FeCo2Pt4Ni (P2/m), -1% biaxial strain in the (100) plane by PET-OMat-S (machine-learned potential) -> volume 13.1 Å³ per atom
TaNiGe (P-62m, no. 189) by r2SCAN -> formation energy -0.36 eV per atom
NaCrHfTe4 (Cm, no. 8), magnetic ordering: ferromagnetic by r2SCAN+rVV10 -> magnetic moment 0.43 μB per atom
chalcopyrite ZnSnAs2 (I-42d), +0.75% biaxial strain in the (001) plane by PET-OMat-S (machine-learned potential) -> volume 26.5 Å³ per atom; vs lab value: unstrained ZnSnAs2 (I-42d): volume 25.04 Å³/atom (diffraction)
barium orthogermanate (I4/mmm, no. 139) by RPA@r2SCAN -> formation energy -2.62 eV per atom
MgZrRhIn (F-43m, no. 216) by optB86b-vdW -> volume 17.9 Å³ per atom
Sc4CSeS2 (F222, no. 22) by vdW-DF-C09 -> computed band gap 0.00 eV
SrCuF6 (R-3m) by SevenNet-0 (machine-learned potential) -> lowest optical phonon at the zone centre (negative if imaginary) 43.58 cm⁻¹
TiPtO4 (Immm, no. 71) by r2SCAN (remark: doubtful: it includes the strain energy of another functional's geometry) -> formation energy -1.98 eV per atom
fcc ruthenium, biaxial ε∥ = -1%, (111) plane by LDA -> density of states within about 0.2 eV of the Fermi level 1.004 states/eV per atom, mean Fermi velocity 7.212 10⁵ m/s, energy relative to the unstrained cell 6.861 meV/atom, mean in-plane stress, positive in tension -8.314 GPa
Sc4Bi2PSe (P4/mmm, no. 123) by PET-OMat-S (machine-learned potential) -> elastic constant C44 25.09 GPa, Poisson's ratio (Hill average) 0.268, longitudinal speed of sound in a polycrystal 4.413 km/s, transverse speed of sound in a polycrystal 2.486 km/s, elastic Debye temperature 286.7 K
V2WC2 (Cmc2_1, no. 36) by PBEsol -> volume 10.2 Å³ per atom
Mg2Cd3ZnS6 (P2/m, no. 10), -3% uniaxial strain parallel to [001] by PET-OMat-S (machine-learned potential) -> energy relative to the unstrained cell 4.887 meV/atom, uniaxial stress, positive in tension -2.581 GPa
Ga2AlB2N5 (R3m, no. 160), at 9 gigapascals by sX-LDA -> computed band gap 3.65 eV
Ta5Mn4Co (P4/mmm) by r2SCAN -> density of states within about 0.2 eV of the Fermi level 0.280 states/eV per atom, spin polarisation near the Fermi level 30.64 %, largest spin moment on one atom 1.589 μB
pentaerythritol (C5H12O4), at 8 gigapascals by rVV10 -> hole mass (harmonic mean over directions) 1.903 m_e